DFT results

Ni1 Sn2 in Pnma | TM (remark: doubtful: it includes the strain energy of another functional's geometry) | E$_{form}$ -0.26 eV per atom
Cd1 Mg2 Se3 in Cc | hybrid DFT (HSE06) | ρ$_{calc}$ 4.060 g/cm3 | average nearest-neighbor distance 2.586 Å | lattice parameter a 7.358 Å | b lattice parameter 12.74 Å | unit cell dimension c 7.365 Å | β (conventional cell) 109.5 degrees
Hf2ZrTi2S10 in C2/m | r2SCAN+D3(BJ) | hole eff. mass (directional harmonic avg.) 0.652 m_e
Sb2 Sc3 Te1, (010)-cut slab, ≈12-Å-thick layer, film plane {110} in the underlying cubic frame | rVV10 | density of states within about 0.2 eV of the Fermi energy 0.698 states/eV per atom
Br6 K2 Rb1 Sb1 in R3, neutral vacancy on the rubidium sublattice (V$_{Rb}$), 40-atom supercell | MGGAC | cell spin magnetic moment 1.008 μ_B | highest spin magnetic moment among all atomic sites 0.057 μ_B
Br1 Nb2 Pt2 S7 in Cm, distant pair | r2SCAN+D3(BJ) (remark: doubtful: the average over energy may be far from the value at the Fermi level itself, and can even change the other way) | density of states within about 0.4 eV of the Fermi energy 0.362 states/eV per atom
As1 Np1 S1 in P4/nmm, (100) face, 5.7 Å thin film | DFT-PBEsol | workfunction 3.99 eV
Br3 Pt1 in C2/c | DFT (r2SCAN) | ρ$_{calc}$ 6.431 g/cm3 | average nearest-neighbor distance 2.466 Å | lattice parameter a 6.508 Å | b lattice parameter 11.29 Å | unit cell dimension c 12.48 Å | β (conventional cell) 101.6 degrees [experimental value: Br3 Pt1 (R-3): density = 6.504 g/cm³]
Cu1 Mg3 Pt1 Y3 Zn1 in P3, neutral magnesium interstitial (Mg$_{i}$), supercell size: 27 atoms, reference: pure elements | SevenNet-0 (machine-learned potential) | formation energy 1.77 eV
Sb4 Zr3 in I4/mmm | r2SCAN+SOC | density of states within about 0.4 eV of the Fermi energy 0.469 states/eV per atom
SrCuGaSi2 in I-4m2 | DFT-PBEsol | density of states within about 0.4 eV of the Fermi energy 0.218 states/eV per atom
C3 Hf6 N5 Zr2 in Cm, neutral zirconium on the hafnium site (Zr$_{Hf}$) (site 1 of 6), 48-atom supercell | hybrid DFT (HSE06) | density of states within about 0.4 eV of the Fermi energy 0.208 states/eV per atom
Al3 Co3 Hf1 Ru3 Zr2 in Imm2 | DFT-PBEsol | bulk modulus K 198 GPa
Ga2 La1 Sc2 in I4/mmm | r2SCAN+SOC | calculated electronic band gap 0.00 eV
Ba3 Cr2 S6 in R$\bar{3}$c, strontium dopant on a barium site (Sr$_{Ba}$), 1 out of 12 | hybrid DFT (HSE06) (remark: not the ground state) | calculated max. energy gap near E$_{F}$ 1.961 eV | calculated E$_{gap}$ (HOMO-LUMO) 1.961 eV | cell spin magnetic moment 24 μ_B | highest spin magnetic moment among all atomic sites 3.089 μ_B
InGa4AsSb4 in Cm, (010) surface, 8.6 Å film | PET-MAD-S 1.6 (machine-learned potential) | surface formation energy 0.52 J m⁻²
Ge5 Si8 Sn1 in R3m, neutral germanium interstitial (Ge$_{i}$), 42-atom supercell | hybrid DFT (HSE06) | density of states within about 0.4 eV of the Fermi energy 0.101 states/eV per atom
Mn2Cr6Co in Immm | DFT-PBEsol (remark: doubtful: the cell and its end members may not have kept one structure) | Mn$_{8}$Co–Cr$_{8}$Co mixing energy (I4/mmm endmembers as reference) 26.95 meV atom⁻¹
ZrAgAl in Cmcm, (110) surface, 9.1 Å film | DFT-PBEsol | surface formation energy 1.84 J m⁻²
As1 Ga6 P5 in R3 | WC | median photon energy of the optical transitions 4.074 eV
AgAu5Cu in Imm2 | hybrid DFT (HSE06) | E$_{form}$ -0.03 eV per atom
Nb5 Ta1 W2 in I4/mmm | DFT (r2SCAN) | density of states within about 0.2 eV of the Fermi energy 1.058 states/eV per atom
YCuS2 in P212121, (001) surface, 12.4 Å film | DFT-PBEsol | EA 4.42 eV
Cr1 Na1 Se2 in R3m | PBEsol+U | total magnetic moment per atom 0.75 μB/atom [experimental value: Cr1 Na1 Se2 (R-3m): saturation moment per atom = 0.75 μB (single crystal, in a saturating field, 2 K, SQUID magnetometry)]